DFT results

| Crystal | Symmetry | System | measured | Functional | Remark | Result |
|---|---|---|---|---|---|---|
| YTaO₄ (yttrium tantalate) | #4 | neutral vacant Y site (VY), pure-element reservoirs, 24-atom supercell | - | RPBE | doubtful: it includes the strain energy of another functional's geometry | E_form 11.8 eV |
| ZrWTe8 | P422 | (100) surface, 13.0 Å film | - | revPBE | - | electron work function 4.5 eV |
| NiIn₂ | #140 | - | - | PBE | - | cell volume per atom 19 A^3/atom |
| low-temperature LaIr₂Si₂(100) surface | - | 8.3 Å thick layer | - | r²SCAN | doubtful: it includes the strain energy of another functional's geometry | surface energy per unit area 1.7 J m⁻² |
| hcp thallium(0001) surface | - | 5.6 Å thick layer | - | r²SCAN | - | mean density of states in a window of roughly ±0.2 eV centred on EF 0.909 states/eV per atom |
| Sc₂Al | #194 | - | - | r²SCAN | - | mean density of states in a window of roughly ±0.4 eV centred on EF 1.033 states/eV per atom |
| NbO (niobium monoxide) | #221 | (110) facet, 4.0 Å thick layer | - | r²SCAN | - | electron work function 3.1 eV |
| CaAg(010) surface | #63 | 17.1 Å thick layer | - | PBE | doubtful | surface energy per unit area 0.5 J m⁻² |
| GeSSe | - | neutral vacant S site (VS) in a sheet, periodic cell with 36 atoms | - | PBE | doubtful | total magnetization of the cell 0.399 μ_B; largest atomic spin magnetic moment 0.008 μ_B |
| GeSe₂ (germanium diselenide) | #122 | (110) facet, 15.0 Å thick layer | bulk GeSe2 (amorphous): optical gap 2.2 eV (optical absorption) | LDA | - | calculated band gap 1.3 eV |
| orthorhombic germanium monosulfide | - | 2D sheet, 2-layer | GeS (Pnma): band gap 1.6 eV (nanostructure, 60 layers, absorption edge) | GLLB-SC | - | calculated band gap 2.5 eV |
| GaBAsSb(11-20) surface | #160 | 7.7 Å thick layer | - | HSE06@PBE | - | EA 4.0 eV |
| GeSiO₄(001) surface | #113 | 5.6 Å thick layer | - | PBEsol | - | surface energy per unit area 1.3 J m⁻² |
| Ga₂SbAs | #115 | neutral vacant Ga site (VGa) (next to 4 As), pure-element reservoirs, 24-atom supercell | - | PET-OMat-S (machine-learned potential) | - | E_form 2.9 eV |
| Ca₂PbF₆(10-10) surface | #164 | 10.4 Å thick layer | - | PBE | - | mean nearest-neighbor separation 2.301 Å; extent of the slab's atomic coordinates along the surface normal 9.605 Å; min. internuclear distance 2.120 Å |
| CaBe2Ge2 | Cmme | - | - | PBE | - | unit-cell edge length a 5.700 Å; b-axis lattice constant 5.706 Å; c lattice constant 9.867 Å |
| InS | - | sheet | - | PBEsol | - | calculated band gap 1.9 eV |
| ScMnO3 | P63cm | - | - | LDA | doubtful: it includes the strain energy of another functional's geometry | formation energy -3.0 eV per atom |
| ferrite (iron) | - | Mn at a substitutional site (MnFe), 1 in every 32 substituted | - | r²SCAN | - | mean density of states in a window of roughly ±0.4 eV centred on EF 0.738 states/eV per atom; spin polarization P close to the Fermi level -52.09 %; total magnetization of the cell 84.01 μ_B; largest atomic spin magnetic moment 3.076 μ_B |
| Si₂CGe | #8 | neutral vacant Ge site (VGe) (site 3 of 3), pure-element reservoirs, 36-atom supercell | - | PBE | doubtful: it includes the strain energy of another functional's geometry | E_form 0.4 eV |
| Ga2LuAlO6 | R3 | - | - | PBEsol | - | CBM effective mass 0.32 m_e |
| β-germanium nitride | #176 | neutral vacant N site (VN) (site 2 of 2), Ge-rich case, periodic cell with 28 atoms | - | LDA | doubtful: it includes the strain energy of another functional's geometry | E_form 2.7 eV |
| LiSbSe₂ | #8 | - | - | r²SCAN | - | calculated lowest direct band-gap energy E_dir 0.234 eV |
| Ga₃AlN₄ | #8 | neutral vacant Al site (VAl) (site 1 of 2), pure-element reservoirs, 32-atom supercell | - | PET-OMat-S+D3(BJ) (machine-learned potential) | - | E_form 9.4 eV |
| BaPb₃S₄O₁₂ | #6 | - | - | PBEsol | - | density ρ 5.990 g/cm^3; mean nearest-neighbor separation 1.745 Å; unit-cell edge length a 6.843 Å; b-axis lattice constant 5.481 Å; c lattice constant 7.977 Å; conventional unit cell angle β 90.68 degrees |
| PdPtTe₄O₁₀ | #2 | - | - | HSE06 | - | calculated lowest direct band-gap energy E_dir 2.067 eV |
| In₄SeS₃ | #221 | - | - | r²SCAN | - | density ρ 5.684 g/cm^3; mean nearest-neighbor separation 2.851 Å; unit-cell edge length a 5.701 Å; average distance d_avg from Se to the 6 nearest atoms 2.851 Å; average distance d_avg from S to the 6 nearest atoms 2.851 Å |
| Ni3Ga4 | C2/m | - | - | SevenNet-0 (machine-learned potential) | - | softest optical mode frequency at q = 0 (negative if unstable) 63.95 cm^-1 |
| rock-salt titanium nitride | - | - | formation enthalpy -81 kcal/mol (NaCl type) | PBE | doubtful: it includes the strain energy of another functional's geometry | formation energy -1.7 eV per atom |
| CuSb2GaSe5 | P3m1 | - | - | LDA | - | mean density of states in a window of roughly ±0.2 eV centred on EF 0.197 states/eV per atom |
| NiPS4 | C2/m | sheet, 2 layers | - | r2SCAN+rVV10 | - | net magnetic moment μ 0.2 μB per atom |
| Ga₅AlP₆ | #156 | - | - | PBE | - | unit-cell edge length a 3.880 Å; c lattice constant 19.18 Å |